Computed values

Crystal	Space group	Method	Remark	Result	experiment
Ca3LaSb3	P213	r2SCAN+rVV10	-	bulk elastic modulus 46 GPa	-
Ac4Si2Cl3	No. 164	r2SCAN+rVV10	-	atomic volume 32.5 Å^3/atom	-
WTe3O12	No. 2	r2SCAN	-	hole mass mh at 20 degrees from [011] 2.8 m_0; hole mass mh at 9 degrees from [1−11] 5.0 m_0; mh* (21° from a*) 5.7 m_0	-
Au8Zn2Al	No. 12	r2SCAN	-	unscreened Drude ħω_p 6.69 eV; lowest of the three principal unscreened plasma energies 6.11 eV; Q_LSP (−ε′/ε″) at 633 nm 1.1; fraction of incident sunlight absorbed by an opaque specimen 24 %; luminous transmittance T_lum for a 10 nm thin film 30 %; hyperbolic bandwidth 0.00 eV	-
CsTlVS3	No. 2	r2SCAN+rVV10	-	net magnetic moment μ 0.00 μB per atom	-
ZnP4	No. 92	GW (G0W0@r2SCAN)	-	theoretical bandgap 1.52 eV	-
C18H16BrNO4	No. 4	HSE06	-	theoretical minimum direct band gap 4.56 eV; theoretical band gap with SOC 4.55 eV	-
Ra2CeTaO6	No. 12	r2SCAN+U	-	electron effective mass m* 0.74 m_0	-
NaAgSiF6	P312	HSE06	-	theoretical minimum direct band gap 5.17 eV; theoretical band gap with SOC 4.99 eV; theoretical SOC-corrected minimum direct gap 5.05 eV	-
Rh5Zn3	No. 65	r2SCAN	-	ΔHf -0.23 eV per atom	-
V4Cr3Ga	No. 123	r2SCAN	-	ΔHf -0.05 eV per atom	-
CaInGe	No. 12	r2SCAN	-	Re(ε) at 633 nm 6.3; imaginary part of the dielectric function at 633 nm 26	-
C26H6F4N4S4	No. 2	r2SCAN+rVV10	-	energy spacing of the two uppermost valence bands 0.21 eV	-
La8Sn5Sb	No. 82	r2SCAN	-	bulk elastic modulus 50 GPa	-
double perovskite Ba2CoMoO6	-	r2SCAN+U	-	n(O 2p) per atom summed over filled states 5.1; occupied O 2p band centre relative to the VBM -2.49 eV	-
Cs4Na2BiAs	P-6m2	r2SCAN shifted to the HSE06 gap + spin-orbit coupling	-	n(0) 2.85; electronic part of the relative permittivity (εel) 8.12; index of refraction at 589 nm 2.56; long-wavelength birefringence 0.187; Δn at 589 nm 0.114; energy at which direct absorption first reaches 1 per micrometre 0.81 eV	-
KEuSiS4	P21/m	r2SCAN	-	DOS(EF) 0.63 per eV per atom	-
Ba(ClO3)2	No. 43	r2SCAN	-	mean net atomic charge of Ba from Bader analysis 1.74 e; mean net atomic charge of Cl from Bader analysis 2.22 e; mean net atomic charge of O from Bader analysis -1.03 e	-
Fe7O8	No. 2	r2SCAN+U shifted to the HSE06 gap	-	principal refractive index at 589 nm (54° from b) 2.02; principal refractive index at 589 nm (43° from b) 2.36; real part of the refractive index at 589 nm with the electric field 24° off the a axis 2.41	-
Sc3Ir2Pt	No. 123	r2SCAN	-	ΔHf -1.18 eV per atom	-
La3SiSb	No. 65	r2SCAN+rVV10	-	Re(ε) at 633 nm 6.2; imaginary part of the dielectric function at 633 nm 18	-
MoFeNi	No. 12	r2SCAN	-	DOS(EF) 0.71 per eV per atom	-
SrZr2N3	No. 71	r2SCAN	-	stiffness coefficient c44 108 GPa; stiffness coefficient c55 31.2 GPa; stiffness coefficient c66 110 GPa	-
SrNpIrO6	No. 163	r2SCAN+U	-	O NQCC (absolute value) 5.03 MHz; highest pure quadrupole resonance frequency of oxygen 1.42 MHz	-
orthorhombic HoCrO3	-	HSE06	4f levels left out	theoretical minimum direct band gap 4.51 eV	optical gap 3.29 eV (from a Tauc plot for direct transitions, at an unstated temperature, by diffuse reflectance, on a powder)
Co2(PO4)Cl	No. 15	r2SCAN+U	-	closest P–O contact distance 1.50 Å; closest Co–O contact distance 1.94 Å; closest Co–Cl contact distance 2.44 Å	-
YMnRh2	No. 225	r2SCAN	-	volume dependence of the magnetic moment, ∂ln m/∂ln V 0.31; modulus of hydrostatic compression 134 GPa	-
CsPdH3	P63/mmc	r2SCAN	-	Pd NQCC (absolute value) 140 MHz; highest pure quadrupole resonance frequency of palladium 42.0 MHz; EFG tensor eigenvalue Vzz for H -0.41 ×10²¹ V/m²; quadrupole asymmetry parameter for hydrogen 0.37; H NQCC (absolute value) 0.029 MHz; highest pure quadrupole resonance frequency of hydrogen 0.024 MHz	-
kotulskite (PdTe)	P63/mmc	r2SCAN	-	λ_dip (reflectance) 720 nm; dip reflectance 73 %	-
C14H8CdN4O4	No. 14	r2SCAN+rVV10	-	bulk elastic modulus 36 GPa	-
C16H8S3	No. 31	r2SCAN+rVV10	-	shear elastic modulus 6.4 GPa; Young's modulus of elasticity 16.6 GPa; Poisson ratio (ν) 0.30; volumetric mass density 1.66 g/cm³; modulus of hydrostatic compression 12.6 GPa; elastic anisotropy index Aᵁ 3.2	-
Na2CuPuCl8	No. 2	r2SCAN+rVV10	-	closest Cu–Cl contact distance 2.23 Å; closest Pu–Cl contact distance 2.58 Å; closest Na–Cl contact distance 2.69 Å	-